[PBEsol] tetragonal Co1 Fe2 Ge1 (No. 123): volume = 11 Å³/atom
[PET-OMAD-S (machine-learned potential)] Mg2SeS (P3m1), 2 + 2 superlattice: volume = 24 Å³/atom
[PBEsol] orthorhombic Cu2 S3 Sn1 (No. 44), +2% biaxial strain in the (001) plane: volume = 20 Å³/atom; vs measured: unstrained Cu2 S3 Sn1 (Cc): volume = 20.06 Å³/atom (293 K, diffraction)
[r2SCAN] monoclinic Au1 Se2 Y1 (No. 12): volume = 30 Å³/atom
[PET-OMAD-S+D3(BJ) (machine-learned potential)] tetragonal Na1 P1 Pt1 S4 (No. 140), at 0.5 GPa: volume = 21 Å³/atom
[LDA+SOC] Al2AsSb (P3m1), -0.5% biaxial strain in the (0001) plane: volume = 25 Å³/atom
[PET-OMAD-S (machine-learned potential)] Ag3Cu (Pmm2): volume = 15 Å³/atom
[r2SCAN] hexagonal Pt1 Si1 Ti1 (No. 186): volume = 15 Å³/atom
[HISS] orthorhombic Ge1 Si3 (No. 25): volume = 20 Å³/atom
[r2SCAN+rVV10] cubic Ga1 Mn1 Rh2 (No. 225), +0.75% uniaxial strain along [001]: volume = 14 Å³/atom
[PBEsol] tetragonal As2 In4 P1 Sb1 (No. 82): volume = 29 Å³/atom
[TM] Ruddlesden-Popper Ba2SnO4, -1.6% biaxial strain in the (001) plane: volume = 16 Å³/atom; vs measured: unstrained Ba2SnO4 (I4/mmm): volume = 16.17 Å³/atom (diffraction)